| Compound | Space group | Case | Method | Remark | Result | observed |
|---|---|---|---|---|---|---|
| HfZr3Ti2N6 | Cm | neutral Ti on the Zr site (site 1 of 3), supercell of 36 atoms | DFT-r2SCAN | - | electronic density of states near the Fermi level (within about 0.4 eV) 0.387 states/eV per atom | - |
| ordered Ta0.5Nb0.5N | P-6m2 | substitutional Zr impurity at the Nb site, sublattice concentration 1/9 | DFT-PBE | doubtful | electronic density of states near the Fermi level (within about 0.4 eV) 0.165 states/eV per atom | - |
| VTi3Si4 | Pmmm | - | DFT-r2SCAN | - | electronic density of states near the Fermi level (within about 0.4 eV) 0.582 states/eV per atom | - |
| Zr2Ta5C7 | C2/m | - | PW91 | - | electronic density of states near the Fermi level (within about 0.4 eV) 0.292 states/eV per atom | - |
| Ge2C3Si3 | P3m1 | - | GFN1-xTB (tight binding) | - | electronic density of states near the Fermi level (within about 0.4 eV) 0.160 states/eV per atom | - |
| InSnPBr | R3m | neutral P vacancy, supercell of 28 atoms | DFT (LDA) | - | electronic density of states near the Fermi level (within about 0.4 eV) 0.310 states/eV per atom | - |
| GeSi2C2Sn | Cm | substitutional B impurity at the Si site, sublattice concentration 1/10 | DFT-PBE | - | electronic density of states near the Fermi level (within about 0.4 eV) 0.190 states/eV per atom | - |
| Al | Fm-3m | - | r²SCAN+rVV10 | - | electronic density of states near the Fermi level (within about 0.4 eV) 0.374 states/eV per atom; Hill-averaged shear modulus G_H 40.54 GPa; Hill Young's modulus E_H 106.2 GPa; elastic constant C11 137.5 GPa; elastic constant C12 71.24 GPa; elastic constant C44 46.39 GPa | shear modulus 27 GPa (291 K), Young's modulus 70 GPa (thin rod), C11 108 GPa (fcc, single crystal, 298 K), C12 61 GPa (fcc, single crystal), C44 28.34 GPa (single crystal, 300 K) |
| TaWMo2 | P2/m | Zr substituting for Ta, 25% Zr | DFT-PBEsol | - | electronic density of states near the Fermi level (within about 0.4 eV) 0.509 states/eV per atom | - |
| Hf2CN | Pm | - | MS2 | - | electronic density of states near the Fermi level (within about 0.4 eV) 0.215 states/eV per atom | - |
| moncheite (PtTe2) | - | substitutional Bi impurity at the Te site, sublattice concentration 1/18 | rSCAN | - | electronic density of states near the Fermi level (within about 0.4 eV) 0.324 states/eV per atom | - |
| Ti2CN | P-1 | - | DFT-PBE | - | electronic density of states near the Fermi level (within about 0.4 eV) 0.309 states/eV per atom | - |
| La3GaBr3 | Pm-3m | substitutional Cl impurity at the Br site, sublattice concentration 1/12 | DFT-r2SCAN | - | electronic density of states near the Fermi level (within about 0.4 eV) 0.327 states/eV per atom | - |
| CuCo2S4 | I4_1/amd | neutral Cu vacancy, supercell of 28 atoms | DFT (LDA) | - | electronic density of states near the Fermi level (within about 0.4 eV) 0.588 states/eV per atom | - |
| HfZrCN | R3m | - | DFT-PBEsol | - | electronic density of states near the Fermi level (within about 0.4 eV) 0.239 states/eV per atom | - |
| HfZr2N3 | Immm | substitutional O impurity at the N site (site 1 of 2), with 6.67% oxygen | DFT-PBEsol | - | electronic density of states near the Fermi level (within about 0.4 eV) 0.328 states/eV per atom | - |